DFT-PBEsol predicts that ScAgPdIn [F-43m] has a formation energy of -0.6 eV/atom.
DFT-r2SCAN gives Cd2Mg3ZnS6 [P1] a mean distance from Mg to its 4 nearest neighbours of 2.446 Å.
MACE-MPA-0 (machine-learned potential) predicts that CaY2SnO6 [R3] (biaxial ε∥ = +4.5%, (10-10) plane) has a lowest optical phonon at the zone centre (negative if imaginary) of 121.0 cm⁻¹.
DFT-r2SCAN gives Ba2PtAu [Amm2] a density of 8.786 g/cm³, a mean distance to the nearest neighbour of 3.170 Å, a lattice constant a of 4.774 Å, a lattice constant c of 11.93 Å and a mean distance from the Ba site to its 7 nearest neighbours of 3.357 Å.
OFR2 gives Cs2IrClBr5 [I4mm] a density of states within about 0.2 eV of the Fermi level of 0.796 states/eV per atom, a spin polarisation near the Fermi level of -69.35 % and a largest spin moment on one atom of 0.567 μB.
DFT-HSE06 gives ScPOTeSe2 [P1] a theoretical smallest direct gap of 1.808 eV, a hole mass (harmonic mean over directions) of 0.746 m_e, a shear modulus (Hill average) of 10.82 GPa, a Young's modulus (Hill average) of 28.23 GPa, a Poisson's ratio (Hill average) of 0.305 and a longitudinal speed of sound in a polycrystal of 3.130 km/s.
DFT-PBEsol predicts that Gd3Sc3TeO12 [R3] has a hole mass (harmonic mean over directions) of 2.667 m_e, a shear modulus (Hill average) of 70.52 GPa, a Young's modulus (Hill average) of 183.2 GPa, a highest zone-centre vibration of the computed cell of 698.4 cm⁻¹, a largest spin moment on one atom of 6.827 μB and an energy of mixing from Gd6TeO12 and Sc6TeO12 in the R-3 structure of 22.91 meV/atom.
PET-OMAD-S (machine-learned potential) predicts that CsCl-type LiHg has a volume of 17 Å³/atom. In the lab, it shows a volume of 17.76 Å³/atom (diffraction).
DFT-PBEsol predicts that Sr3CuAg2As3 [R32] (at 4 GPa) has a density of states within about 0.2 eV of the Fermi level of 0.194 states/eV per atom.
DFT-HSE06 predicts that RuNi [R-3m] has a lowest optical phonon at the zone centre (negative if imaginary) of 155.4 cm⁻¹.
EAM (force field) gives D022 TaPt3 an elastic constant C11 of 223.9 GPa, an elastic constant C12 of 232.3 GPa, an elastic constant C13 of 174.7 GPa, an elastic constant C33 of 172.6 GPa and an elastic constant C44 of 41.00 GPa.
PET-OMat-S (machine-learned potential) gives CdWN2 [P6_3mc] (remark: without LO-TO splitting) a highest zone-center phonon of 694 cm-1.
DFT-r2SCAN predicts that AlHf4N4 [I4/m] (at 8 GPa) has a density of states within about 0.2 eV of the Fermi level of 0.389 states/eV per atom.
DFT-r2SCAN gives BaMoPO6 [P312] (remark: not the ground state) a volume of 14 Å³/atom.
PBEsol0 predicts that In3Al2P2Sb3 [R3m] (biaxial ε∥ = -1.5%, (0001) plane) has a volume of 27 Å³/atom.
DFT-r2SCAN gives Ni4HgSb [C2/m] a mean distance from the Hg site to its 12 nearest neighbours of 2.734 Å.